First-principles data

| compound | symmetry | case | theory | remark | result | expt. |
|---|---|---|---|---|---|---|
| Cu₂CoAlO₄ | P3̄m1, No. 164 | - | MS-PBEl | doubtful: it includes the strain energy of another functional's geometry | ΔE_f -1.5 eV atom⁻¹ | - |
| Y₄Sb₃Bi | Cmmm, No. 65 | - | r²SCAN+rVV10 | - | near-Fermi-level density of states (DOS, window half-width ≈ 0.2 eV) 0.110 states/eV per atom | - |
| rhombohedral KNbO₃ | R3m, No. 160 | - | r²SCAN+D3(BJ)-ATM | - | ΔE_f -2.8 eV atom⁻¹ | KNbO3 (orthorhombic perovskite, Amm2): formation enthalpy -1336 kJ/mol (powder, 298 K, oxide melt solution calorimetry with thermochemical cycle) |
| AgAu₅In₄Sb₄ | P1̄, No. 2 | under biaxial strain of +1.5% in the (100) plane | MACE-MPA-0 (machine-learned potential) | - | cell volume per atom 25 A^3/atom | - |
| CsLaTi₂O₆ | P4/mmm, No. 123 | - | PET-OMAD-S (machine-learned potential) | - | cell volume per atom 12 A^3/atom | - |
| B-Ta₂O₅ | C2/c, No. 15 | under biaxial strain of +1% in the (001) plane | HSE06 | - | cell length a 12.95 Å; b lattice parameter 4.922 Å; lattice parameter c 5.498 Å; calculated density 8.616 g/cc; mean distance to the closest neighbouring atom 1.895 Å; minimum first-shell coordination distance d_min of O 1.837 Å | Ta2O5 (C2/c): a = 12.785, b = 4.854, c = 5.528 Å (X-ray powder diffraction, on the paper's own axes); unstrained Ta2O5 (α, orthorhombic (low)): density 8.3 g/cm³ |
| Ag5Cu2Au | P1 | - | EAM (force field) | - | shear sound speed (polycrystalline) 1.763 km s⁻¹; Debye temperature from elastic wave velocities 234.8 K | - |
| Li4FeN2 | Immm | - | PBEsol | doubtful: this method may have relaxed the cell to another structure than the given one | near-Fermi-level density of states (DOS, window half-width ≈ 0.2 eV) 0.494 states/eV per atom; spin polarization near E_F 5.14 %; maximum local spin moment 1.316 μ_B; E_MAE (easy axis > 0) 0.300 meV/atom; magnetocrystalline anisotropy constant K (K > 0 for an easy axis) 4.076 MJ/m³; orbital part of the moment on the most strongly magnetic element 0.108 μ_B | - |
| SrPb₄Te₂Se₃ | Cm, No. 8 | at the lattice parameters of CaPb₄Te₂Se₃ | r2SCAN | - | computed minimum direct energy gap 1.320 eV | - |
| Al₅AsSe₄ | Immm, No. 71 | - | PBEsol | - | near-Fermi-level density of states (DOS, window half-width ≈ 0.2 eV) 0.312 states/eV per atom | - |
| α-KrF₂ | - | 2 GPa | HSE06+D3 | without LO-TO splitting | top zone-centre optical mode 528 cm^-1 | - |
| C8H18As2O4 | C2/m | at 4 GPa | HSE06+D3 | - | computed band gap E_g 5.3 eV | - |
| InGaAsSb | Pmmn, No. 59 | at the lattice parameters of InAlAsSb | HSEsol | doubtful | near-Fermi-level density of states (DOS, window half-width ≈ 0.2 eV) 0.304 states/eV per atom | - |
| Hg₄SnS₄Te | R3m, No. 160 | - | PBEsol | doubtful | near-Fermi-level density of states (DOS, window half-width ≈ 0.2 eV) 0.256 states/eV per atom | - |
| Sc₃Hf₂TaRu₆ | Cmmm, No. 65 | - | HSE06 | - | ΔE_f -0.9 eV atom⁻¹ | - |
| Zr₁₀PdPt | C2/m, No. 12 | - | PET-OMAD-S (machine-learned potential) | without LO-TO splitting | top zone-centre optical mode 203 cm^-1 | - |
| TiNb₂WSe₈ | Pmm2, No. 25 | - | r²SCAN+rVV10 | - | near-Fermi-level density of states (DOS, window half-width ≈ 0.4 eV) 0.374 states/eV per atom; spin polarization near E_F 14.08 %; maximum local spin moment 0.466 μ_B | - |
| RbAlS2 | Ama2 | - | TASK | doubtful | electron band mass 0.55 m₀ | - |
| MgZn₃STe₃ | Amm2, No. 38 | - | evGW0@r²SCAN | - | computed minimum direct energy gap 1.808 eV | - |
| InGa₃Tl₄Se₈ | P3m1, No. 156 | - | r²SCAN+D3(BJ) | - | ΔE_f -0.4 eV atom⁻¹ | - |
| ReFe | Pmma | - | HSE12 | - | computed band gap E_g 0.0 eV | - |
| V₂Ni | I4/mmm, No. 139 | - | r2SCAN | - | computed band gap E_g 0.0 eV | - |
| Mg₂Hg₂SSe₃ | R3m, No. 160 | uniaxially strained by -1.5% along [11̄00] | PET-OMAD-S (machine-learned potential) | - | cell volume per atom 26 A^3/atom | - |
| In₄ZrTe₄ | P1̄, No. 2 | - | PET-OMAD-S+D3(BJ) (machine-learned potential) | - | ΔE_f -0.3 eV atom⁻¹ | - |